Simulation summary

r²SCAN gives Al2AsSb (Pmn21) an atomic volume of 26 Å³ per atom.

HSEsol predicts that orthorhombic-I ZrO<sub>2</sub> (Pbca, #61) (lattice parameters set to TiO<sub>2</sub> values) has a computed bandgap energy of 5.0 eV. As measured, unstrained ZrO2 (phase not stated) has a band gap of 5.8 eV.

AM05 predicts that WC-type ZrS (remark: doubtful) has an electronic density of states near the Fermi level (within about 0.2 eV) of 0.121 states/eV per atom.

r²SCAN predicts that RuCoIrPdSi8 (Pmm2) has a computed bandgap energy of 0.0 eV.

GGA-PBE predicts that Ga<sub>2</sub>PAs (P-4m2, #115) (shear strain of +2.25% between the [110] and [001] directions) has a lowest ω<sub>opt</sub>(Γ) (< 0 if imaginary) of 69.98 cm^-1.

mBJ gives K2NiF4-type Rb<sub>2</sub>MnF<sub>4</sub> a maximum local spin moment of 4.670 μ_B.

optB88-vdW predicts that CdSiO<sub>3</sub> (Pmn2<sub>1</sub>, #31) (lattice parameters set to ZnSiO<sub>3</sub> values) has a computed bandgap energy of 1.6 eV. As measured, unstrained CdSiO3 (P21/c) has a band gap of 5.1 eV (powder, 10 K, synchrotron UV-VUV luminescence excitation edge).

PET-OMAD-S (machine-learned potential) gives anti-NiAs-type NbN (remark: without LO-TO splitting) a highest-frequency Γ mode without LO–TO splitting of 656 cm^-1.

LDA predicts that Fe<sub>3</sub>NiB<sub>2</sub> (Fmm2, #42) has an electronic density of states near the Fermi level (within about 0.2 eV) of 0.831 states/eV per atom, a spin polarization ratio near the Fermi energy of -18.98 % and a maximum local spin moment of 1.923 μ_B.

HSE06 predicts that CrVTe<sub>4</sub> (Imma, #74) (2 GPa) has a net magnetization of 0.7 μB per atom.

PET-MAD-S 1.6 (machine-learned potential) predicts that Na<sub>2</sub>CoAlO<sub>4</sub> (C2/m, #12) (ε_[001] = -1.6%, uniaxial) has an E<sub>strained</sub> − E<sub>unstrained</sub> of 2.180 meV per atom and a uniaxial stress (tension positive) of -4.725 GPa.

SevenNet-0 (machine-learned potential) gives MgSiO<sub>3</sub> (C2/m, #12) (ε_[010] = +0.75%, uniaxial) an E<sub>strained</sub> − E<sub>unstrained</sub> of 0.513 meV per atom and a uniaxial stress (tension positive) of 2.107 GPa.

GGA-PBE gives a freestanding sheet of TaNbS<sub>2</sub>Se<sub>2</sub> an E<sub>f</sub> of -0.9 eV atom⁻¹.

AM05 gives CuVS<sub>2</sub> (P-3m1, #164) (remark: not the ground state) a net magnetization of 0.0 μB per atom.

LDA (VWN) predicts that 1T-SnSe<sub>2</sub> (P-3m1, #164) (uniaxially strained by -2.25% along [1-100], zero transverse strain) (remark: doubtful: the gap is so narrow that the bands may be crossed or inverted) has a computed bandgap energy of 0.1 eV. Experiment gives SnSe2 (P-3m1) a band gap of 1.03 eV (n-type).

PET-OMat-S (machine-learned potential) gives RuFe<sub>3</sub>Si<sub>4</sub> (R3, #146) (remark: without LO-TO splitting) a highest-frequency Γ mode without LO–TO splitting of 457 cm^-1.

GGA-PBEsol gives BaMn<sub>2</sub>SnO<sub>6</sub> (P4/mmm, #123) (6 GPa) a volume change of -3.156 %.

GGA-PBEsol predicts that Ta<sub>2</sub>Nb<sub>3</sub>N<sub>5</sub> (C2/m, #12) has an E<sub>f</sub> of -1.2 eV atom⁻¹.

PBE+D3(BJ) gives HfZrSe<sub>2</sub>Te<sub>2</sub> (Pm, #6) (ε_[001] = -1.6%, uniaxial) an atomic volume of 26 Å³ per atom.

revPBE predicts that MnCoPdNi (Pmm2, #25) has a computed bandgap energy of 0.0 eV.

LDA predicts that PbSrRu2O6 (Imm2) has a net magnetization of 0.2 μB per atom.

MACE-MPA-0+D3(BJ) (machine-learned potential) gives ZrTiO4 (P21/m) an E<sub>f</sub> of -3.3 eV atom⁻¹. In experiments on ZrTiO4 (alloy, Pbcn), the formation enthalpy is -2024 kJ/mol, or -3.496 eV/atom (298.15 K, oxide-melt solution calorimetry).

GGA-PBEsol predicts that Ba<sub>2</sub>SrTi<sub>3</sub>O<sub>9</sub> (Cmmm, #65) (remark: doubtful) has a hole effective mass (harmonic mean over directions) of 1.106 m0.

PET-OMat-S (machine-learned potential) predicts that AlAgCu<sub>2</sub> (P-3m1, #164) (remark: without LO-TO splitting) has a highest-frequency Γ mode without LO–TO splitting of 305 cm^-1.

GGA-PBEsol gives a freestanding sheet of In<sub>3</sub>Al<sub>2</sub>GaSe<sub>4</sub>Te<sub>2</sub> a computed bandgap energy of 1.5 eV.

GGA-PBE predicts that SnSi<sub>5</sub>Ge<sub>6</sub> (P3m1, #156) has a cell length a of 4.026 Å, a unit cell dimension c of 19.78 Å, a volumetric mass density of 4.156 g cm⁻³ and a nearest-neighbor distance averaged over all atoms of 2.437 Å.

LAK predicts that zircon GdVO<sub>4</sub> has a computed bandgap energy of 3.3 eV.

SevenNet-0 (machine-learned potential) gives rhombohedral AgBiSe<sub>2</sub> (R-3m, #166) (biaxially strained by -2.4% in the (11-20) plane) an atomic volume of 25 Å³ per atom. Measurements on unstrained AgBiSe2 (R-3m) find a volume of 24.77 Å³/atom (diffraction).

rVV10 gives GeSb<sub>2</sub>S<sub>2</sub>Te<sub>2</sub> (R3m, #160) an atomic volume of 28 Å³ per atom.

PBE+D3 predicts that Al4SbAs3 (P-43m) has a computed minimum direct band gap of 0.822 eV.

GGA-PBE predicts that AgIn2N (P4/mmm) (remark: doubtful: it includes the strain energy of another functional's geometry) has an E<sub>f</sub> of 0.8 eV atom⁻¹.

MACE-MPA-0 (machine-learned potential) gives ScGa<sub>2</sub>AlO<sub>6</sub> (R3, #146) a modulus of rigidity (Hill average) of 84.66 GPa, a Young's modulus E in the Hill approximation of 220.3 GPa, a C<sub>11</sub> of 347.3 GPa, a C<sub>12</sub> of 159.6 GPa, a C<sub>13</sub> of 103.6 GPa and a C<sub>33</sub> of 266.4 GPa.